{"formula": "Mn3Cu3CdAl5", "sg": "P4mm", "xc": "DFT-PBEsol", "calculated bandgap [eV]": 0.00}
{"formula": "zirconium(IV) chloride", "sg": "P2/c, No. 13", "xc": "DFT (LDA)", "calculated bandgap [eV]": 3.23}
{"formula": "rubidium hydride", "sg": "Fm-3m, No. 225", "case": "cell parameters taken from CsH", "lab value": "unstrained RbH (Fm-3m): optical gap 4.91 eV (at an unstated temperature, by optical transmission)", "xc": "DFT-PBEsol", "calculated bandgap [eV]": 2.77}
{"formula": "TlCuZrN2", "sg": "P-4m2, No. 115", "case": "cell parameters taken from TlCuTiN2", "xc": "DFT-HSE06", "calculated bandgap [eV]": 0.64}
{"formula": "Cs2AuAsI6", "sg": "Fm-3m", "xc": "DFT-PBE", "calculated bandgap [eV]": 0.00}
{"formula": "lithium indium oxide", "sg": "P4/nmm, No. 129", "lab value": "LiInO2 (I41/amd): optical gap 4.0 eV (from a Tauc plot, at an unstated temperature, by diffuse reflectance, on a powder)", "xc": "HSE06@PBE", "calculated bandgap [eV]": 2.64}
{"formula": "cubic BZO", "case": "under biaxial strain of -1.5% in the (001) plane", "lab value": "unstrained BaZrO3 (perovskite, Pm-3m): band gap 5.0 eV (powder, optical spectroscopy)", "xc": "DFT-PBE", "calculated bandgap [eV]": 3.11}
{"formula": "AuCu2SbO4", "sg": "P2/m, No. 10", "xc": "RPBE", "calculated bandgap [eV]": 0.00}
{"formula": "CoNiCuAl3", "sg": "Pm, No. 6", "xc": "WC", "calculated bandgap [eV]": 0.00}
{"formula": "ZrSiC2", "sg": "P6_3mc, No. 186", "case": "-1.5% [0001] uniaxial strain", "xc": "DFT-r2SCAN", "calculated bandgap [eV]": 1.16}
{"formula": "ordered ScGa0.5Al0.5O3", "sg": "P-6m2, No. 187", "case": "-0.75% [1-100] uniaxial strain", "xc": "B3LYP", "calculated bandgap [eV]": 5.36}
{"formula": "Ba2PbSn3O9", "sg": "P4/mmm, No. 123", "case": "at 10 GPa", "xc": "HSE06@PBE", "calculated bandgap [eV]": 3.31}